Calculated properties

We ran HSE on Sr3Mg3SeTeS4 [C2] and found that its V/N is 24.3 Å³ per atom.
In experiments on C4H6Cl10Si4 (P-1) at ambient pressure, the volume is 18.94 Å³/atom (293 K, diffraction). We ran HSE06+D3(BJ) on C4H6Cl10Si4 [P-1] (under an applied pressure of 4 GPa) and found that its V/N is 15.2 Å³ per atom.
When GeLaN2O2Y [P3m1] is calculated with WC, the V/N is 16.7 Å³ per atom.
When Ag2LaZn [C2/c] is calculated with GGA-PBEsol, the V/N is 21.0 Å³ per atom.
As measured, C24H18NPS (P-1) at ambient pressure has a volume of 10.67 Å³/atom (293 K, diffraction). We ran MACE-MPA-0+D3(BJ) (machine-learned potential) on C24H18NPS [P-1] (under an applied pressure of 1 GPa) and found that its V/N is 10.0 Å³ per atom.
We ran EAM (force field) on FePt3Pd12 [P4/mmm] (at 2.5 GPa) and found that its V/N is 14.3 Å³ per atom.
We ran rev-vdW-DF2 on FIrSe [P3m1] and found that its V/N is 16.7 Å³ per atom.
We ran PET-OMat-S (machine-learned potential) on Ga3InP2Sb2 [Cmm2] (uniaxial strain ε = -3% along [100]) and found that its V/N is 26.3 Å³ per atom.
When Ag2GeS2Te [Cmc21] is calculated with MACE-MPA-0 (machine-learned potential), the V/N is 26.1 Å³ per atom.
We ran r2SCAN+D3(BJ) on C2H7ClN4O5 [P21/c] (under an applied pressure of 4 GPa) and found that its V/N is 8.1 Å³ per atom.
We ran r2SCAN+rVV10 on CH8N4O4S [P-1] (at 2 GPa) and found that its V/N is 7.8 Å³ per atom.
When Ag3In4Ni5 [P3m1] is calculated with MACE-MPA-0 (machine-learned potential), the V/N is 16.0 Å³ per atom.